DFT results

Calculations on BaCoPtP₂ (space group I4̄m2) with r2SCAN+rVV10 yield a DOS near E_F (about ±0.2 eV) of 0.561 states/eV per atom, a spin polarisation in the vicinity of the Fermi level of 15.62 % and a largest single-site spin moment (m_max) of 1.355 μB. Calculations on V₂Ru₂PtAu₃ (space group Fmmm) with PBEsol (remark: doubtful: the cell and its end members may not have kept one structure) yield a mixing enthalpy with respect to P4/mmm VRuPt₂ and P4/mmm VRuAu₂ of 24.89 meV/atom. With PBEsol, we obtain for BaSrAu4 (space group C2/m) a volume of 25.8 Å³/atom. With PBEsol, we obtain for CoNiAg4 (space group P4/mmm) a calculated band-gap energy of 0.00 eV. With r2SCAN, we obtain for YZrNi₄Al₂ (space group P6̄m2) a density ρ of 6.319 g cm⁻³, a mean NN distance of 2.519 Å, a lattice parameter a of 4.096 Å, a lattice parameter c of 8.478 Å and an average distance from the Y site to its 8 nearest neighbors of 2.877 Å. Calculations on Cd₂SnPbGe₂P₂As₂ (space group P1) with LDA yield a DOS near E_F (about ±0.4 eV) of 0.137 states/eV per atom and a mixing enthalpy with respect to P1 CdSnGePAs and P1 CdPbGePAs of 1.399 meV/atom. Calculations on HfTaZn (space group Fmmm) with HSE06 yield a DOS near E_F (about ±0.2 eV) of 0.645 states/eV per atom. With PBEsol, we obtain for Ta2CoP (space group Amm2) a lattice parameter a of 3.470 Å, a length of lattice vector b of 3.438 Å, a lattice parameter c of 9.394 Å, a density ρ of 13.39 g cm⁻³ and a mean NN distance of 2.372 Å. With HSE06, we obtain for Ag2ZnSnS4 (space group Pc) (-0.75% biaxial strain in the (001) plane) a calculated direct band gap of 1.839 eV, a strain-induced change in total energy of 0.669 meV/atom and a ⟨σ_∥⟩ (tension positive) of -0.608 GPa. Calculations on Al4N3As (space group Cm) with optB88-vdW yield a DOS near E_F (about ±0.2 eV) of 0.045 states/eV per atom. With rev-vdW-DF2, we obtain for Zr₂ZnIn (space group P4/mmm) a volume of 20.1 Å³/atom. Calculations on MgGe₄Se₅ (space group C2/m) with r2SCAN yield a calculated band-gap energy of 0.62 eV. Calculations on SrPtGe3 (space group I4mm) with r2SCAN+rVV10 yield a formation enthalpy of -0.67 eV per atom. Calculations on CsNaZnO₂ (space group C2/c) with r2SCAN+D3(BJ)-ATM yield a volume of 16.3 Å³/atom. With M08-SO, we obtain for rutile SnO2 (space group P42/mnm) (+2% biaxial strain in the (100) plane) a calculated direct band gap of 5.899 eV. Experimentally, unstrained SnO2 (P42/mnm) has a band gap of 3.6 eV (bulk). Calculations on In₇P₅As₂ (space group R3m) with r2SCAN yield an effective mass of electrons of 0.05 m₀. Calculations on Fe3CoPd2 (space group P4/mmm) (on the lattice of Fe3CoNi2) with PBEsol+DMFT yield a maximum long-time d-shell magnetic moment in the paramagnetic phase of 2.216 μB and a maximum equal-time d-shell moment of 2.580 μB. Calculations on B₅Bi₂As₂Sb (space group R3m) ((0001) biaxial strain, ε_∥ = +2%, ε_⊥ = 0) with PBEsol (remark: without LO-TO splitting) yield a highest phonon wavenumber at q = 0 (without LO–TO splitting) of 646 cm^-1. With r2SCAN, we obtain for Na₃AuO (space group Pm3̄m) ((001) biaxial strain, ε_∥ = +3%, ε_⊥ = 0) a strain-induced change in total energy of 8.777 meV/atom and a ⟨σ_∥⟩ (tension positive) of 2.348 GPa. Calculations on GaSbO₄ (gallium antimonate) (space group P2/c) with r2SCAN yield a volume of 10.6 Å³/atom. Calculations on Li₂HF (space group C2/m) with PET-OMAD-S (machine-learned potential) yield a volume of 8.0 Å³/atom. With PBEsol, we obtain for SrZrAu₂ (space group P4/mmm) (lattice parameters set to SrZrPd₂ values) (remark: doubtful) an average v_F of 3.305 10⁵ m/s. Calculations on Al₄PBiSb₂ (space group P4̄m2) with r2SCAN0 yield a calculated band-gap energy of 1.91 eV. Calculations on PbO2 (space group C2/m) with N12 yield a volume of 15.0 Å³/atom. Measurements on PbO2 (P42/mnm) find a volume of 13.88 Å³/atom (diffraction). With PET-OMat-S (machine-learned potential), we obtain for Nb₃CrC₄ (space group Pm3̄m) ((001) biaxial strain, ε_∥ = +2%, ε_⊥ = 0) a strain-induced change in total energy of 17.61 meV/atom and a ⟨σ_∥⟩ (tension positive) of 11.89 GPa. With GFN1-xTB (tight binding), we obtain for Pb₄Se₂STe (space group Cm) (+1% axial strain in the [001] direction) (remark: without LO-TO splitting) a highest phonon wavenumber at q = 0 (without LO–TO splitting) of 249 cm^-1. With r2SCAN, we obtain for AgTlI₂ (space group I4/mcm) (1 GPa) a volume of 33.0 Å³/atom. Experimentally, AgTlI2 (I4/mcm) at ambient pressure has a volume of 33.30 Å³/atom (diffraction). Calculations on Y2PtAg (space group Fm-3m) with PBEsol yield a calculated band-gap energy of 0.00 eV. With HSE03, we obtain for AgCuHfSe₃ (space group Cmcm) (lattice parameters set to InCuHfSe₃ values) a calculated band-gap energy of 0.62 eV. With mTASK, we obtain for ZrGeO₄ (zirconium orthogermanate) (space group Cmmm) an effective mass of electrons of 0.42 m₀. With HSE06, we obtain for WTi₂Si₆ (space group C222) (lattice parameters set to WMo₂Si₆ values) a DOS near E_F (about ±0.2 eV) of 0.206 states/eV per atom. Calculations on Ta₂WMo (space group P4/mmm) with rMS-RPBEl yield a DOS near E_F (about ±0.2 eV) of 0.686 states/eV per atom and an average v_F of 6.645 10⁵ m/s.